First-principles data

formula & space group & system & experiment & method & atomic volume [A^3/atom] \\
\hline
WP2 & C2/m & +1.5% uniaxial strain along [100] & unstrained WP2 (C2/m): volume 14.60 Å³/atom (diffraction) & HSEsol & 14.3 \\
zirconium disulfide (ZrS2) & R-3m & - & - & optB88-vdW & 23.4 \\
Ca6SiGeO2 & Imm2 & external pressure of 2 GPa & - & r2SCAN+SOC & 20.2 \\
PdAg7 & Fm-3m & - & - & DFT (PBEsol) & 16.3 \\
Mg2SeTe & I-42d & external pressure of 1.5 GPa & - & revTPSS & 29.0 \\
CrMo3Hf2 & R-3m & - & - & HSE06 hybrid DFT & 17.0 \\
CdZn2SeTe2 & I-4m2 & - & - & vdW-DF3-opt2 & 28.6 \\
hexagonal close-packed lutetium & - & +3% (11-20) biaxial strain & unstrained Lu (P63/mmc): volume 29.50 Å³/atom (diffraction) & rev-vdW-DF2 & 28.9 \\
Be2Li2PAs & P4mm & - & - & PET-OMAD-S (machine-learned potential) & 13.4 \\
CrNb & Pm-3m & - & - & MS2 & 14.6 \\
Ga2SbSe & R-3m & - & - & HSE06 hybrid DFT & 22.0 \\
Sc2CH2 & P-3m1 & +1% (0001) biaxial strain & - & r2SCAN+rVV10 & 10.9 \\